DFT results

- LuBiV2O8 (space group I-4): r2SCAN-L volume 12.1 Å³/atom
- Y3Sc2Al2N7 (space group I4/mmm): HSE12s volume 12.1 Å³/atom
- MnAgZnIn (space group P4mm), -1.5% [110] uniaxial strain: HSE06 hybrid DFT (remark: doubtful: it relaxed to a cell whose proportions differ from the given one's by over 8%) volume 17.8 Å³/atom
- Cs2MgH4 (space group I4/mmm): SevenNet-0 (machine-learned potential) volume 20.4 Å³/atom; vs measured: Cs2MgH4 (Pnma): volume 23.59 Å³/atom (diffraction)
- La6LuScO2 (space group Fm-3m), +0.5% isotropic strain within the (001) plane: DFT (PBEsol) volume 25.9 Å³/atom
- Ag2ZnPbO4 (space group I-4): r2SCAN meta-GGA volume 15.4 Å³/atom
- Ti6SnSb2 (space group P-62m): SevenNet-l3i5 (machine-learned potential) (remark: doubtful: it relaxed to a cell whose proportions differ from the given one's by over 8%) volume 18.8 Å³/atom
- Cd4SnS5 (space group I4/mmm): DFT-LDA volume 19.8 Å³/atom
- magnesium carbodiimide (space group R-3m), +1% [0001] uniaxial strain: DFT-LDA volume 10.6 Å³/atom
- TiNb2Mo (space group F-43m): MS0 volume 16.8 Å³/atom
- ordered PbS0.25Se0.5Te0.25 (space group R3m), pressure: 6 GPa: mBEEF volume 27.0 Å³/atom
- Ti2IrSi3 (space group P4/mmm): rev-vdW-DF2 volume 14.1 Å³/atom